r²SCAN with HSE06 band edges run on Mg3La/Ga2AsP(001) stack (remark: this method failed its lab check) finished: electron barrier height = 0.63 eV, hole barrier height = 1.17 eV
r²SCAN+rVV10 run on Cs8Br4Cl3 [C2/m] finished: CBM effective mass = 0.94 m0
r²SCAN+SOC run on Ti2VPt [No. 123] finished: magnetic anisotropy energy density = 0.012 MJ/m³, MAE = 0.0045 meV per magnetic atom
r2SCAN run on Ca8IrBi2 [No. 12], 193Ir Mössbauer parameters finished: quadrupole splitting ΔE_Q of Ir = -0.68 mm/s, Ir-site V_zz = -4.36 ×10²¹ V/m², η of the EFG at Ir = 0.29
r2SCAN run on Sr6CuZn [Amm2] finished: magnitude of the Zn quadrupole coupling constant = 13.7 MHz, highest nuclear quadrupole resonance frequency of zinc = 3.87 MHz
r²SCAN+rVV10 shifted to the HSE06 gap run on RbBrCl2 [No. 166] finished: direct absorption onset at α = 10 μm⁻¹ = 4.37 eV
r2SCAN run on CuS2O7 [P-1], at 300 K finished: lattice contribution to the thermal conductivity parallel to a = 1.8 W/m·K, κ_L,b = 2.0 W/m·K, LTC along the c-axis = 2.2 W/m·K
r²SCAN+rVV10 run on orthorhombic GeS(100)/cubic BP(100) interface finished: d_min (film–substrate) = 1.83 Å
G0W0@PBE run on CsCuZrS3 [Cmcm], on the r2SCAN structure finished: calculated direct band gap = 1.77 eV [observed: band gap 1.42 eV (diffuse reflectance)]
r²SCAN+SOC run on Co2PdNb4Se12 [C2/m] (remark: The undoped crystal's own electrons and holes change the coefficient by 10 μV/K or more up to 10²⁰ per cm³ at 300 K, up to 10²¹ at 600 K and up to 10²¹ at 900 K, and the second set's often at heavier doping and lower temperature too. Those values, of which some even have their sign reversed, hang on the overlap, and on giving electrons and holes the same relaxation time. r2SCAN can close a real gap) finished: intrinsic S at 300 K = -27 μV K⁻¹, intrinsic S at 600 K = -18 μV K⁻¹, intrinsic S at 900 K = -9 μV K⁻¹
r2SCAN run on TaPd3Au2 [No. 65], 197Au Mössbauer parameters finished: quadrupole splitting ΔE_Q of Au = -0.86 mm/s, Au-site V_zz = -7.15 ×10²¹ V/m², η of the EFG at Au = 0.94
r2SCAN run on CaNiAs [No. 194] finished: Curie temp. = 42 K, T_MF = 51 K, Θ_CW = 51 K